Computed values

MoSTe (P6<sub>3</sub>mc) / PBE+D3(BJ) / average volume per atom 20.3 Å³/atom
B2 ScRu (Pm-3m) / PET-OMAD-S (machine-learned potential) (remark: without LO-TO splitting) / highest optical phonon frequency at Γ 215 cm^-1
GeSiO<sub>4</sub> (R-3m) / SevenNet-l3i5 (machine-learned potential) / average volume per atom 19.2 Å³/atom
magnesium zinc oxide (MgZnO<sub>2</sub>) (Pmm2), P-4m2-ordered / SevenNet-l3i5 (machine-learned potential) / average volume per atom 12.3 Å³/atom
zirconium copper germanide (Zr<sub>3</sub>Cu<sub>4</sub>Ge<sub>2</sub>) (P-62m), ε_[1-100] = -1%, uniaxial / GGA-PBEsol / a 6.323 Å / lattice parameter c 3.993 Å / density ρ 8.037 g/cc / mean nearest-neighbor separation 2.512 Å / shortest Ge–neighbor distance in the first coordination shell 2.458 Å / maximum distance from Ge to its first-shell neighbors 2.773 Å
cadmium aluminate (I-4), under 4 GPa / GGA-PBEsol / calculated VBM–CBM gap 2.80 eV
CdZnTe2 (P3m1), +3% biaxial strain in the (0001) plane / GGA-PBEsol / a 4.542 Å / lattice parameter c 7.165 Å / density ρ 5.616 g/cc / mean nearest-neighbor separation 2.700 Å / shortest Te–neighbor distance in the first coordination shell 2.637 Å / maximum distance from Te to its first-shell neighbors 2.803 Å
strontium aluminum tantalate (P4/mmm), under +1.2% shear between [001] and [100] / GGA-PBE (remark: doubtful) / reciprocal of the direction-averaged inverse hole effective mass 1.264 m_0
Pt-Ni-Ag-Cu compound PtNiAgCu<sub>5</sub> (Pmm2), ε_[001] = +0.75%, uniaxial / SevenNet-0 (machine-learned potential) / strain energy 0.190 meV/atom / uniaxial tensile stress (negative in compression) 0.640 GPa
magnesium zinc oxide (Mg<sub>2</sub>Zn<sub>3</sub>O<sub>5</sub>) (I-4m2), ε_[001] = -1.5%, uniaxial / PET-MAD-S 1.6 (machine-learned potential) / average volume per atom 11.8 Å³/atom
scandium indium aluminum nitride (Sc<sub>3</sub>InAlN<sub>5</sub>) (I4mm), (110) plane strained biaxially by +3% / PET-MAD-S 1.6+D3(BJ) (machine-learned potential) / average volume per atom 11.4 Å³/atom
copper chromite (Imma) / GGA-PBE / calculated VBM–CBM gap 0.00 eV
Hf<sub>3</sub>SiO<sub>8</sub> (C2/m) / GGA-PBE (remark: doubtful) / a 9.324 Å / cell parameter along the b axis 6.257 Å / lattice parameter c 4.770 Å / ⟨d<sub>NN</sub>⟩ (Hf site, 6-fold coordination) 2.099 Å
L12 TiPd3 (Pm-3m) / PET-OMat-S (machine-learned potential) / formation energy -0.65 eV atom⁻¹ [measured: TiPd3 (P63/mmc): formation enthalpy -260 kJ/mol]
PbSi5C6 (P3m1) / GFN1-xTB (tight binding) / elastic stiffness coefficient c<sub>13</sub> 77.60 GPa / elastic stiffness coefficient c<sub>33</sub> 405.2 GPa / elastic stiffness coefficient c<sub>44</sub> 94.50 GPa
indium aluminum nitride (InAlN<sub>2</sub>) (R-3m) / GGA-PBEsol / a 3.075 Å / lattice parameter c 15.27 Å / density ρ 6.762 g/cc / mean nearest-neighbor separation 2.139 Å
Pt-Ag-Zn compound Pt<sub>2</sub>AgZn (P4/mmm) / GGA-PBEsol / mean density of states in a window of roughly ±0.2 eV centred on E<sub>F</sub> 0.332 states/eV per atom / average Fermi velocity 9.274 10⁵ m/s
CaCu5-type LaNi5 (P6/mmm) / SevenNet-l3i5 (machine-learned potential) / average volume per atom 14.2 Å³/atom [measured: volume 14.46 Å³/atom (diffraction)]
GaB<sub>2</sub>P<sub>3</sub> (P3m1) / PET-MAD-S 1.6 (machine-learned potential) / shear modulus (VRH average) 97.25 GPa / E<sub>Hill</sub> 232.2 GPa / elastic stiffness coefficient c<sub>11</sub> 248.0 GPa / elastic stiffness coefficient c<sub>12</sub> 50.09 GPa / elastic stiffness coefficient c<sub>13</sub> 56.45 GPa / elastic stiffness coefficient c<sub>33</sub> 324.8 GPa
In2GeSiO7 (Cm) / HSEsol / calculated VBM–CBM gap 3.89 eV
cubic indium nitride / DFT-LDA / θ<sub>D</sub>^el 378.3 K [measured: InN (P63mc): Debye temperature 660 K (298 K)]
Mg-La-Tl compound MgLaTl (P-62m), ε_[11-20] = -0.8%, uniaxial / PET-OMAD-S (machine-learned potential) / average volume per atom 27.3 Å³/atom [measured: unstrained MgLaTl (P-62m): volume 28.07 Å³/atom (diffraction)]
Ca-Hg-Bi compound CaHgBi (P-62m) / MACE-MPA-0 (machine-learned potential) / elastic stiffness coefficient c<sub>11</sub> 33.22 GPa / elastic stiffness coefficient c<sub>12</sub> 38.73 GPa / elastic stiffness coefficient c<sub>13</sub> 21.24 GPa / elastic stiffness coefficient c<sub>33</sub> 42.10 GPa / elastic stiffness coefficient c<sub>44</sub> -1.41 GPa
Y4CoPt6Ga6 (Im-3m) / GGA-PBE / largest local magnetic moment (spin contribution) 0.040 μB